DFT results

| crystal | symmetry | system | measured | method | remark | result |
|---|---|---|---|---|---|---|
| orthorhombic MgZn2O3(010) | Imm2 | 19.4 Å film | MgZn2O3 (alloy, P63mc): band gap = 3.99 eV (film, optical transmission) | PBE0@PBE | - | calculated minimum direct energy gap 4.033 eV |
| chalcopyrite MgSiAs2(110) | I-42d | 10.5 Å film | - | DFT-r2SCAN | doubtful: it includes the strain energy of another functional's geometry | surface energy γ 0.75 J/m2 |
| hexagonal TaInS2(11-20) | P-6m2 | 10.0 Å film | - | PET-MAD-S 1.6 (machine-learned potential) | - | surface energy γ 1.02 J/m2 |
| tetragonal MgRuSn4 | I4/mcm | Cd on the Mg site, 1 in 4 | - | DFT-r2SCAN | doubtful | density of electronic states g(E) within roughly 0.4 eV on either side of the Fermi level 0.205 states/eV per atom |